{"compound": "W", "space_group": "Im-3m", "method": "CHGNet 0.3.0 (machine-learned potential)", "V/N [Å3/atom]": 16, "experiment": "volume 15.85 Å³/atom (diffraction)"}
{"compound": "monoclinic SnGe6SeTe6", "space_group": "No. 8", "method": "PET-OMAD-S (machine-learned potential)", "V/N [Å3/atom]": 26}